Simulation summary

We ran DFT (PBEsol) on HfTa<sub>3</sub>C<sub>2</sub>As<sub>2</sub> (P3m1) and found that its cell volume per atom is 14.2 Å³/atom.

We ran PET-OMat-S (machine-learned potential) on tantalum pentoxide (Pmmn) and found that its cell volume per atom is 14.1 Å³/atom. In the lab, Ta2O5 (Pmmm) shows a volume of 12.73 Å³/atom (diffraction).

When Ba<sub>2</sub>V<sub>2</sub>Se<sub>2</sub>OF<sub>2</sub> (I4/mmm) (+1.5% uniaxial strain along [100]) is calculated with SevenNet-0 (machine-learned potential) (remark: not the ground state), the cell volume per atom is 20.7 Å³/atom.

When chalcopyrite zinc silicon arsenide (I-42d) is calculated with DFT (PBEsol), the cell volume per atom is 21.4 Å³/atom.

When W<sub>2</sub>AuPd<sub>3</sub> (Pmm2) (+1.6% uniaxial strain along [001]) is calculated with r²SCAN+D3(BJ)+SOC, the cell volume per atom is 15.1 Å³/atom.

When Ba<sub>2</sub>MgIn<sub>3</sub> (Cm) (at 2 GPa) is calculated with HSE06 hybrid DFT, the cell volume per atom is 31.3 Å³/atom.

When Ag4CuGaAs (P4/mmm) is calculated with r²SCAN+SOC, the cell volume per atom is 17.4 Å³/atom.

We ran DFT (PBEsol) on Cd<sub>2</sub>OTe (I-42d) (-1.5% biaxial strain in the (001) plane) and found that its cell volume per atom is 23.1 Å³/atom.

We ran rVV10 on Zr3STe5 (P3m1) and found that its cell volume per atom is 30.0 Å³/atom.

We ran vdW-DF3-opt2 on CdI2 (R-3m) and found that its cell volume per atom is 35.8 Å³/atom. Measurements on CdI2 (P3m1) find a volume of 35.47 Å³/atom (diffraction).

We ran r2SCAN meta-GGA on ordered HfAuIn<sub>0.25</sub>Ga<sub>0.75</sub> (P-43m) (at 1 GPa) and found that its cell volume per atom is 20.5 Å³/atom.

We ran DFT (PBEsol) on La2PtPd (Fm-3m) and found that its cell volume per atom is 23.4 Å³/atom.